[PBE0@PBE] 2H-WTe2 (space group P63/mmc, no. 194), atomically thin sheet, 2 ML: computed VBM–CBM gap = 2.07 eV [experimental value: WTe2 (Pmn21): band gap = 0.07 eV (nanostructure, 1 layer, micro-focus laser ARPES at 30-40 K)]
[HSE06@PBE] Rb2FCl (space group P4/mbm, no. 127): computed VBM–CBM gap = 5.68 eV
[PBE] Nb2SiC (space group P4/mmm): computed VBM–CBM gap = 0.00 eV
[PBE+D3(BJ)] MgCdCl2Br2 (space group Cm, no. 8): computed VBM–CBM gap = 3.36 eV
[PBE+D3(BJ)] InGaSSe (space group R3m, no. 160): computed VBM–CBM gap = 0.78 eV
[revPBE+D3(BJ)] hcp Au (space group P63/mmc), (0001) surface, 12.2 Å film: computed VBM–CBM gap = 0.00 eV [experimental value: bulk Au (Fm-3m): band gap = 0 eV (a metal, no gap)]
[PBE+D3(BJ)] Bi2Sb2Se3Te3 (space group Cm, no. 8): computed VBM–CBM gap = 0.22 eV
[PBE] Mg, (10-11) film, about 11 Å thick: computed VBM–CBM gap = 0.00 eV
[HSE06@PBE] WSSe (space group P-3m1), sheet, 3 layers: computed VBM–CBM gap = 1.38 eV [experimental value: WSSe (P3m1): optical gap = 1.89 eV (film, 1 layer, 4 K, reflectance contrast and photoluminescence)]
[PBE0] MgCdZn2Se4 (space group Cm): computed VBM–CBM gap = 3.02 eV
[PBE0@PBE] chalcopyrite MgSiN2, (110) surface plane, 4.9 Å slab: computed VBM–CBM gap = 4.01 eV [experimental value: bulk MgSiN2 (Pna21): band gap = 5.6 eV (X-ray emission and absorption)]
[HSEsol] HfSi2C3 (space group Cmc21, no. 36), (110) surface plane, 5.0 Å slab: computed VBM–CBM gap = 1.79 eV
[r2SCAN] brookite TiO2, (010) surface plane, 9.3 Å slab: computed VBM–CBM gap = 3.04 eV [experimental value: bulk TiO2 (brookite, Pbca): band gap = 3.2 eV (approximate)]
[PBEsol] TiMo (space group Cmmm, no. 65), (010) surface plane, 13.9 Å slab: computed VBM–CBM gap = 0.00 eV
[PBE+D4] SiO2, slab cut parallel to the (001) plane, thickness ≈ 9 Å: computed VBM–CBM gap = 3.52 eV
[r2SCAN] Cs2KRbS6 (space group Cm): computed VBM–CBM gap = 1.75 eV
[PBEsol] tetradymite Bi2Te2S: computed VBM–CBM gap = 0.27 eV [experimental value: band gap = 0.22 eV (polycrystal, from the Seebeck coefficient against temperature)]
[HSE06@PBE] Cd2ZnSeTe2 (space group P3m1), (11-20) surface, 4.4 Å film: computed VBM–CBM gap = 2.77 eV
[HSE06@PBE] CdHgTe2, slab cut parallel to the (11-20) plane, approx. thickness: 7 Å, orientation: {110} (parent cubic basis), substitution: S for outermost Te: computed VBM–CBM gap = 1.11 eV
[HSE06] SiAs, atomically thin sheet: computed VBM–CBM gap = 2.39 eV
[HSE06@PBE] LaYO3 (space group P3m1, no. 156), (11-20) surface plane, 7.6 Å slab: computed VBM–CBM gap = 4.27 eV
[RPBE] Si2N2O (space group Cmc21, no. 36), (010) surface plane, 8.2 Å slab: computed VBM–CBM gap = 3.14 eV
[HSE06@PBE] TlSe-type TlInS2: computed VBM–CBM gap = 1.42 eV [experimental value: TlInS2 (C2/c): band gap = 2.2 eV (indirect)]
[PBEsol] BiAs (space group C2/m, no. 12), (100) surface plane, 3.6 Å slab: computed VBM–CBM gap = 0.00 eV
[PBEsol] Al5GaN6 (space group C2/m, no. 12): computed VBM–CBM gap = 3.59 eV
[PBEsol] monoclinic NiTi: computed VBM–CBM gap = 0.00 eV [experimental value: band gap = 0 eV (martensite, metallic, no gap)]
[PBE] TiTaSi2 (space group Immm, no. 71), (100) surface plane, 3.6 Å slab: computed VBM–CBM gap = 0.00 eV
[HSE06] β-Si3N4 (space group P63/m): computed VBM–CBM gap = 5.71 eV [experimental value: Si3N4 (amorphous): band gap = 5.0 eV (298 K)]
[HSE06] In3GaN4 (space group P-43m, no. 215): computed VBM–CBM gap = 1.00 eV
[LDA] CaSnO3 (space group R-3): computed VBM–CBM gap = 2.75 eV [experimental value: band gap = 4.4 eV (powder, optical absorption)]
[HSEsol] MgZn3O4 (space group R3m, no. 160), (11-20) surface plane, 4.8 Å slab: computed VBM–CBM gap = 3.40 eV [experimental value: MgZn3O4 (alloy, P63mc): band gap = 3.83 eV (film, optical absorption)]
[LDA] gamma-MoC (space group P-6m2, no. 187): computed VBM–CBM gap = 0.00 eV [experimental value: MoC (NaCl type, Fm-3m): band gap = 0 eV (a metal, no gap)]